Calculated properties

BaPbHf2O6 (P4/mmm), at 10 GPa
functional: GGA-PBEsol
mean atomic volume: 13 Å³/atom

intermetallic CuIn₄ (I4/mmm), -1.5% axial strain in the [100] direction
functional: PET-OMAD-S (machine-learned potential)
E_strain: 0.374 meV atom⁻¹
applied uniaxial stress (σ > 0 for tension): -0.405 GPa

Na2CdPb (F-43m)
functional: PBE+SOC
average DOS within approximately ±0.2 eV of the Fermi level: 0.177 states/eV per atom
average electron speed at the Fermi level: 5.485 10⁵ m/s

Fe1 P1 Te3, 2D sheet
functional: DFT-LDA
average DOS within approximately ±0.2 eV of the Fermi level: 0.464 states/eV per atom

ordered Ga₀.₂Al₀.₈Sb (Cm), biaxially strained by +2.4% in the (100) plane
functional: PBE0@PBE
calculated energy band gap: 1.6 eV
experiment: Ga0.2Al0.8Sb (alloy, F-43m): band gap 1.49 eV (300 K, cast ingot, p-type 8.6e17 to 2.8e18 cm-3, optical)

B4 Ga1 N5 (R3m), +2% equibiaxial strain in (101̄0), other strain components zero
functional: GFN1-xTB (tight binding)
calculated lowest direct bandgap: 0.345 eV

Ge1 Ru1 Si3 W1 (P4mm)
functional: SCAN
DOS(EF): 0.383 states/eV per atom

rutile-type zirconia
functional: GGA-PBEsol
mean atomic volume: 13 Å³/atom
experiment: ZrO2 (P21/c): volume 11.88 Å³/atom (diffraction)